DFT results

| Crystal | Symmetry | Case | Theory | Volume [Å³ per atom] | expt. |
|---|---|---|---|---|---|
| AlInGa₂O₆ | No. 146 | - | LDA | 9.9 | - |
| W2Ti | I4/mmm | - | PBEsol | 15.6 | - |
| Ta₂Cu | No. 123 | - | PBEsol | 17.5 | - |
| PbZnTe₂ | No. 140 | - | r2SCAN | 28.6 | - |
| In₂Al₄N₅Sb | No. 156 | (0001)-plane biaxial strain: +2% | LDA | 14.4 | - |
| SrC₂N₂Se₂ | No. 15 | - | PBEsol | 20.1 | - |
| Sr₂HfZrO₆ | No. 123 | - | PBEsol | 14.0 | - |
| CsLiAu₂Cl₆ | No. 119 | under an applied pressure of 1.5 GPa | PBEsol | 25.9 | - |
| hexagonal LaBr₃ | - | - | PET-OMat-S (machine-learned potential) | 32.3 | volume 30.98 Å³/atom (diffraction) |
| ordered AlP₀.₅As₀.₅ | No. 160 | uniaxially strained by +0.5% along [0001] | LDA | 21.4 | - |
| Pb | No. 227 | under an applied pressure of 1.5 GPa | PBE+rVV10L | 40.5 | Pb (Fm-3m) at ambient pressure: volume 30.32 Å³/atom (diffraction) |
| MgO | No. 225 | uniaxially strained by -1.6% along [111] | PBE+D3(BJ) | 9.4 | unstrained MgO (Fm-3m): volume 9.34 Å³/atom (300 K, diffraction) |